Calculated properties

Compound, Symmetry, Case, Method, Calculated band gap [eV], experimental value
Ni₂Pt(001) surface, Cmcm, film thickness 9.2 Å, DFT-HSE06, 0.0, -
MgS₃Zn₂(100) surface, Cmc2₁, film thickness 11.6 Å, DFT-r2SCAN, 3.5, -
CGe₄Si₅(010) surface, Cm, film thickness 5.6 Å, N12-SX, 0.0, -
AlCuPt₂(100) surface, I4/mmm, film thickness 8.0 Å, DFT-PBEsol, 0.0, -
B12SbP, R3m, -, HSE06@PBE, 3.4, -
AuCaP(112̄0) surface, P6₃/mmc, film thickness 8.5 Å, DFT-HSE06, 1.5, -
Ba5Pb3O8, I4mm, -, B3PW91, 3.2, -
BaPdZn2, R3m, "(11-20) surface, 6.6 Å film", DFT-HSE06, 0.0, -
AsYZr(100) surface, I4/mmm, film thickness 8.1 Å, HISS, 0.0, -
ClHLi₂O, P4mm, "two-dimensional structure, thickness of 2 layers", rVV10, 0.3, -
Ni3Fe, P4/nmm, "(100) surface, 6.1 Å film", DFT-HSE06, 0.0, -
IrTa, -, "(101) slab, slab thickness ca. 11 Å, Miller indices {210} in the underlying cubic lattice, Pd substitution at the outermost Ir positions", DFT-HSE06, 0.0, -
ordered Hf₀.₅Zr₁.₅Au(110) surface, P4mm, film thickness 4.6 Å, DFT-PBEsol, 0.0, -
pyrite-type NaO₂(001) surface, -, film thickness 10.9 Å, r²SCAN+D4, 1.0, -
ordered Ga₀.₄Al₀.₆As₀.₄Sb₀.₆(112̄0) surface, R3m, film thickness 4.2 Å, DFT-HSE06, 2.1, -
MoNi₂Pt, I4̄m2, -, DFT-HSE06, 0.0, -
F₆GaInMn(112̄0) surface, P312, film thickness 5.4 Å, PBEsol+DMFT, 4.2, -
PdPt₂Sr₄, R3̄m, -, DFT-HSE06, 0.0, -
Al₃Hf₃Ir₂Rh, P6̄2m, -, DFT (LDA), 0.0, -
Mg₅O₆Zn(110) surface, P4̄m2, film thickness 11.9 Å, DFT-HSE06, 3.4, -
1T-Te₂Ti, P3̄m1, -, rev-vdW-DF2, 0.0, "band gap = 0 eV (metallic, no gap)"
V5Cr6MoGe4, C2, -, DFT-HSE06, 0.0, -
TiV₂(101̄0) surface, P6₃/mmc, film thickness 13.0 Å, DFT-HSE06, 0.0, -
CaGa₂Pt(001) surface, Cmcm, film thickness 3.5 Å, DFT-HSE06, 0.0, -